1. rhodochrosite (manganous carbonate) [R-3c, no. 167]: PBE+U largest local magnetic moment (spin contribution) 4.650 μB; vs experiment: ordered moment 5 μB (calcite, for Mn)
2. LiFePO4 [Pnma], -3% biaxial strain in the (001) plane, other dimensions held: r2SCAN meta-GGA (remark: not the ground state) largest local magnetic moment (spin contribution) 3.647 μB; vs experiment: unstrained LiFePO4 (olivine, Pnma): ordered moment 3.93 μB (single crystal, for Fe, 10 K, single-crystal neutron diffraction)
3. EuFe2PAs [I4mm, no. 107]: r²SCAN+rVV10 largest local magnetic moment (spin contribution) 6.436 μB
4. O3-potassium chromium disulfide: DFT (PBE) largest local magnetic moment (spin contribution) 2.953 μB; vs experiment: ordered moment 3.04 μB (powder, for Cr, neutron diffraction)
5. nickel hexathiohypodiphosphate, 2D slab: MS2 (remark: not the ground state) largest local magnetic moment (spin contribution) 1.482 μB
6. TiMo2ReS8 [P3m1, no. 156]: DFT (PBEsol) largest local magnetic moment (spin contribution) 0.263 μB
7. LiCuMnF6 [P4_2nm, no. 102]: r2SCAN meta-GGA largest local magnetic moment (spin contribution) 3.770 μB
8. Li2NiV3O8 [P31c, no. 159]: r2SCAN meta-GGA largest local magnetic moment (spin contribution) 1.050 μB
9. Na2FeGeO4 [Pmn2_1, no. 31]: r2SCAN meta-GGA largest local magnetic moment (spin contribution) 3.600 μB
10. MnZnPBr [R3m, no. 160]: r²SCAN+rVV10 largest local magnetic moment (spin contribution) 4.414 μB
11. MnSe [Cmc21]: DFT (PBEsol) largest local magnetic moment (spin contribution) 3.917 μB
12. WVSe4 [Cmmm, no. 65]: HSE06 hybrid DFT largest local magnetic moment (spin contribution) 1.700 μB